compound & space group & case & method & remark & result & measured \\
\hline
SrClBr & R$\bar{3}$m, #166 & -1% biaxial strain parallel to (11$\bar{2}$0) & r2SCAN & without LO-TO splitting & highest zone-center phonon frequency 179 cm⁻¹ & - \\
NaCl-type MgTe & - & - & PBEsol & - & mean lattice thermal conductivity at 300 K 5.924 W/(m K); mean lattice thermal conductivity at 300 K with a single isotope of each element 6.053 W/(m K) & - \\
Ti3S2Se4 & P3m1 & -0.5% biaxial strain in the (0001) plane & LDA & - & computed band gap 0.00 eV & - \\
AlRh$_6$Si$_4$ & P$\bar{6}$m2, #187 & - & HSE06 & - & density of states within about 0.4 eV of the Fermi level 0.262 states/eV per atom & - \\
HfSc$_3$Ir$_2$ & Fmm2, #42 & - & PBEsol & - & lowest optical phonon at the zone centre (negative if imaginary) 95.72 cm⁻¹ & - \\
La$_4$O & Pm$\bar{3}$m, #221 & -0.8% biaxial strain parallel to (110) & r2SCAN & without LO-TO splitting & highest zone-center phonon frequency 263 cm⁻¹ & - \\
PbV2O6 & C2/m & - & HSE06 & - & computed smallest direct gap 3.455 eV & PbV2O6 (Pnma): band gap 2.6 eV \\
Y$_2$AuAg & Amm2, #38 & - & BLYP & - & density of states within about 0.2 eV of the Fermi level 0.793 states/eV per atom; mean Fermi velocity 3.420 10⁵ m/s & - \\
Sn$_3$HgPb$_2$S$_6$ & P$\bar{3}$1m, #162 & - & r2SCAN & - & volume 24.9 Å³ per atom & - \\
ordered Al$_2$As$_{0.5}$Sb$_{0.5}$Bi & P2/m, #10 & pressure: 2 GPa & HSE06 & - & lowest optical phonon at the zone centre (negative if imaginary) -29.22 cm⁻¹ & - \\
MgNi2Al & P63/mmc & - & PBEsol & - & elastic constant C33 140.2 GPa; elastic constant C44 43.01 GPa; Poisson's ratio (Hill average) 0.286; longitudinal speed of sound in a polycrystal 5.884 km/s; transverse speed of sound in a polycrystal 3.220 km/s; elastic Debye temperature 447.1 K & - \\
ordered Mg$_{0.5}$Zn$_{0.5}$O & R3m, #160 & pressure: 4 GPa & vdW-DF & - & volume 12.4 Å³ per atom & - \\
Cd$_2$As$_2$O$_7$ & C2/c, #15 & - & MACE-MPA-0 (machine-learned potential) & - & formation energy -1.40 eV per atom & - \\
Cs$_2$RbTlPd$_2$S$_4$ & Cm, #8 & - & TASK & - & computed band gap 1.59 eV & - \\
PtNi$_2$Si$_4$ & R$\bar{3}$m, #166 & pressure: 6 GPa & HSEsol & - & volume 12.8 Å³ per atom & - \\
ordered Ge$_{0.125}$Si$_{0.875}$ & P3m1, #156 & at the lattice parameters of SnSi$_7$ & HSE06 & - & computed smallest direct gap 1.358 eV & - \\
La$_2$InFeO$_6$ & R$\bar{3}$, #148 & - & LDA & not the ground state; doubtful: it includes the strain energy of another functional's geometry & formation energy -2.66 eV per atom & - \\
NiCu$_4$ & I4/m, #87 & - & r2SCAN & - & formation energy 0.02 eV per atom & - \\
PtPd$_3$ & I4/mmm, #139 & - & RPA@r²SCAN & - & energy relative to the Pm-3m structure 4.13 meV/atom & - \\
La4O4BrClI2 & I4mm & - & HISS+SOC & - & volume 24.4 Å³ per atom & - \\
TlCdFCl2 & P21/m & - & LDA & - & computed band gap 3.14 eV & - \\
LaPdPt$_4$ & Cmmm, #65 & - & HSE06 & - & lowest optical phonon at the zone centre (negative if imaginary) 30.95 cm⁻¹ & - \\
MnNi$_5$ & Cmmm, #65 & +2.25% [100]/[010] shear strain & PBEsol & - & net magnetic moment 0.99 μB per atom & - \\
MoHf$_2$S$_6$ & R$\bar{3}$, #148 & - & r²SCAN-L & - & net magnetic moment 0.22 μB per atom & - \\